Calculated properties

At the r2SCAN level, trigonal Bi6 C14 Hf18 I1 N1 [#157] shows a ρ_calc of 11.25 g/cm^3, a formation energy ΔE_cp relative to the most competing phases of 36 meV atom⁻¹, an E_coh per atom of 6.97 eV/atom and a N(E_F) of 0.21 per eV per atom.

At the r2SCAN+U level, monoclinic O10 Ti1 V2 W1 [#4] shows a bulk elastic modulus of 41 GPa.

At the HSE06 level, tetragonal As2 Ga2 K1 Ru4 [#139] shows a computed band gap of 0.00 eV.

At the r2SCAN level, orthorhombic Co4 Mg1 Mn1 Ni1 Yb2 [#74] shows a net spin moment of 1.11 μ_B/atom.

At the r2SCAN level, trigonal Se2 Te1 Zn3 [#156] shows a formation enthalpy of -0.73 eV/atom.

At the r2SCAN level, an orthorhombic Be1 O4 Rh2(203) slab [#62] shows a γ_surf of 1.60 J m-2.

At the r2SCAN level, antifluorite potassium selenide [#225] shows a net spin moment of 0.00 μ_B/atom.

At the r2SCAN+rVV10 level, Fe2VGa [Fm-3m] shows a bulk elastic modulus of 163 GPa.

At the r2SCAN+rVV10 level, hexagonal Br1 Ca1 Mg1 Sb1 [#186] shows a modulus of rigidity (G) of 17 GPa and an E of 45 GPa.

According to r2SCAN, NiCu6Sn2 [P3m1] has a bulk elastic modulus of 140 GPa.

At the r2SCAN level, hexagonal Al4 As1 P3 [#186] shows a net spin moment of 0.00 μ_B/atom.

According to r2SCAN, orthorhombic La1 O6 Te1 Y1 [#19] has a ρ_calc of 5.94 g/cm^3, a formation energy ΔE_cp relative to the most competing phases of 35 meV atom⁻¹ and an E_coh per atom of 5.78 eV/atom.

According to a Pourbaix diagram (r2SCAN, with tabulated energies of ions and oxides), K5Na24 [I-43m] (pH: 0) has an aqueous decomposition free energy ΔG_pbx at 0.34 V and pH 0 of 3.46 eV/atom, a fraction of non-O, non-H atoms dissolved or released as gas at pH 0 and 0.34 V of 100 % and a volume of oxygen-bearing solid decomposition products relative to the original volume at 0.34 V and pH 0 of 0.0.

At the r2SCAN level, an orthorhombic Hf1 O5 Ti1 Zn1(302) slab [#51] shows a γ_surf of 0.91 J m-2.

At the band alignment in G0W0 (on r2SCAN's bands) level, a trigonal Mg2 N2 Sr1(01-11) slab [#164] shows a G₀W₀ ionisation potential (IP) of 3.98 eV and an EA (G0W0, most stable surface) of 0.57 eV.

According to r2SCAN, SrCaBN2Cl [Pnma] has a mean atomic volume of 17.0 A^3/atom.

According to r2SCAN, orthorhombic Al5 Ir6 Zn1 [#65] has an E of 349 GPa.

At the r2SCAN+rVV10 level, triclinic As6 Gd1 In17 Se35 Te1 [#1] shows a formation enthalpy of -0.55 eV/atom.

According to r2SCAN, tetragonal Nb1 Re4 V3 [#139] has a modulus of rigidity (G) of 146 GPa and an E of 376 GPa.

According to r2SCAN+rVV10, LiHg2InTe4 [I-4] has a ρ_calc of 6.39 g/cm^3, a formation energy ΔE_cp relative to the most competing phases of 5 meV atom⁻¹ and an E_coh per atom of 2.40 eV/atom.

At the r2SCAN level, a tetragonal Mg1 Pt2 Zn1(112) slab [#139] (remark: on (112), O next to Mg, H to Pt) shows a r2SCAN activation energy for dissociation of adsorbed H2O of 0.70 eV and a r²SCAN transition state energy for dissociative chemisorption of H2O of -0.08 eV.

According to r2SCAN, a H_i center in orthorhombic Al1 Re1 Si3 W1 [#38] has a binding energy E_b of one inserted H atom of -1.40 eV, a partial atomic volume of a single added H atom of 3.4 Å3 and a change in total magnetic moment of the cell on adding one H atom of 0.00 μ_B.

According to r2SCAN, tetragonal O6 Te2 Zr1 [#92] has a modulus of rigidity (G) of 23 GPa and an E of 54 GPa.

At the r2SCAN+rVV10 level, trigonal Ge2 Na3 Sc1 Se6 [#149] shows a ρ_calc of 4.08 g/cm^3, a formation energy ΔE_cp relative to the most competing phases of 5 meV atom⁻¹ and an E_coh per atom of 3.77 eV/atom.